DFT results

PBE gives Na2TaNbS6 [R3] a volume of 22 Å³ per atom. PBE predicts that Cr4Hf2Si5 [Ibam] has a volume of 14 Å³ per atom. PBE predicts that fcc copper has a volume of 12 Å³ per atom. Experimentally, it has a volume of 11.81 Å³/atom (diffraction). PET-OMat-S (machine-learned potential) predicts that BiAlPAs [P3m1] has a volume of 28 Å³ per atom. CHGNet 0.3.0 (machine-learned potential) predicts that β-silicon nitride (uniaxial [1-100] strain of +3.6%) has a volume of 11 Å³ per atom. In the lab, unstrained Si3N4 (P63/m) shows a volume of 10.39 Å³/atom (200 K, diffraction). PET-OMat-S (machine-learned potential) predicts that zinc-blende AlAs [F-43m] has a volume of 24 Å³ per atom. In experiments on it, the volume is 22.67 Å³/atom (diffraction). PET-OMat-S (machine-learned potential) gives AlIn3P4 [No. 215] a volume of 25 Å³ per atom. PET-OMat-S (machine-learned potential) gives Ba2RuTaO6 [No. 123] (+2% equibiaxial strain in (001)) a volume of 14 Å³ per atom. PBE+D3 predicts that Al4TeSe2S [No. 156] has a volume of 26 Å³ per atom. PET-OMAD-S+D3(BJ) (machine-learned potential) predicts that PbSrTi2O6 [No. 99] (uniaxial [110] strain of -3%) (remark: doubtful: it relaxed to a cell whose proportions differ from the given one's by over 8%) has a volume of 12 Å³ per atom. PBEsol predicts that BC8 tin (uniaxial [001] strain of +2%) has a volume of 32 Å³ per atom. Experiment gives unstrained Sn (I41/amd) a volume of 27.06 Å³/atom (298 K, diffraction). PBE gives MoP [P-6m2] a volume of 15 Å³ per atom. Experiment gives MoP (P-6m2) a volume of 14.35 Å³/atom (diffraction). PBEsol gives ZrTiGe2Si2 [No. 5] a volume of 16 Å³ per atom. PBEsol gives Hg5Se2Te3 [I-4m2] a volume of 32 Å³ per atom. PET-MAD-S 1.6+D3(BJ) (machine-learned potential) predicts that Sc3AlN4 [R-3m] (+1.5% biaxial strain in the (10-10) plane) has a volume of 11 Å³ per atom. PET-OMat-S (machine-learned potential) predicts that CaTi2S4 [No. 227] has a volume of 22 Å³ per atom. PET-MAD-S 1.6 (machine-learned potential) gives Cs2Pb2Cl3Br3 [P4mm] a volume of 39 Å³ per atom. rVV10 predicts that corundum-type titanium(III) oxide [No. 167] (uniaxial [0001] strain of +1.5%) has a volume of 11 Å³ per atom. In the lab, unstrained Ti2O3 (R-3c) shows a volume of 10.53 Å³/atom (diffraction). PBEsol gives barium hexaboride [No. 221] a volume of 11 Å³ per atom. When it is measured, the volume is 11.11 Å³/atom (diffraction). PBEsol predicts that NbWCN [P3m1] (+2.25% biaxial strain in the (0001) plane) has a volume of 11 Å³ per atom. r2SCAN gives SeMoO6 [No. 123] (at p = 7.5 GPa) a volume of 12 Å³ per atom. LDA gives InAlNSb [No. 160] (+2% equibiaxial strain in (0001)) a volume of 21 Å³ per atom. PBE gives GeSi2 [No. 8] (uniaxial [001] strain of +0.75%) a volume of 22 Å³ per atom. PBE gives YScAl2O6 [No. 164] (+1% equibiaxial strain in (10-10)) a volume of 11 Å³ per atom. PET-OMat-S+D3(BJ) (machine-learned potential) gives SrCaAsI [Pmm2] (+1% biaxial strain in the (001) plane) a volume of 44 Å³ per atom. PET-OMat-S (machine-learned potential) predicts that Zr3VC4 [No. 221] (-2% equibiaxial strain in (110)) has a volume of 12 Å³ per atom. LDA gives DyY [No. 187] a volume of 29 Å³ per atom. PET-OMat-S (machine-learned potential) predicts that chalcopyrite silver indium selenide has a volume of 29 Å³ per atom. Experimentally, it has a volume of 27.27 Å³/atom (diffraction). PBEsol predicts that Li2Zn2NP [No. 160] has a volume of 12 Å³ per atom. PBEsol gives TaMoW2 [No. 47] a volume of 16 Å³ per atom. MACE-MPA-0 (machine-learned potential) gives Pb2BiNbO6 [No. 123] (at p = 4 GPa) a volume of 15 Å³ per atom. EAM (force field) gives ZrCuPb2 [P4/nmm] (+3.6% biaxial strain in the (001) plane) (remark: doubtful: it relaxed to a cell whose proportions differ from the given one's by over 8%) a volume of 25 Å³ per atom.